Computed values

PBEsol run on Ag5Al7 in P2/m, neutral Ag vacancy (next to 6 Ag and 6 Al), 24-atom cell, Al-rich finished: formation energy = 0.70 eV
r2SCAN run on In₇As₅Sb₂ in Immm finished: lattice constant a = 4.069 Å, lattice constant b = 5.812 Å, lattice constant c = 28.97 Å
N12 run on Cs₂AgAuTe₂ in P6̄m2, Sr_Cs defect, 1-in-8 replacement finished: substitution energy = 0.45 eV
MACE-MPA-0 (machine-learned potential) run on cobalt sulfoantimonide in P2₁/c finished: volume = 16.8 Å³/atom; vs experimental value: CoSbS (Pmn21): volume 17.15 Å³/atom (diffraction)
r2SCAN run on CaScSe₂ in R3̄m finished: density of states within about 0.2 eV of the Fermi level = 0.487 states/eV per atom, mean Fermi velocity = 4.637 10⁵ m/s
PET-MAD-S 1.6 (machine-learned potential) run on ordered MoSi₀.₅Ge₁.₅ in Cm, neutral V_Si defect, 36-atom simulation cell, with respect to the elemental phases finished: formation energy = 1.57 eV
HSEsol run on Ir₈Cu(110) surface in I4/mmm, t_film = 11.4 Å finished: theoretical band gap = 0.00 eV
r2SCAN run on LaIrAl in P6̄2m finished: density of states within about 0.4 eV of the Fermi level = 0.664 states/eV per atom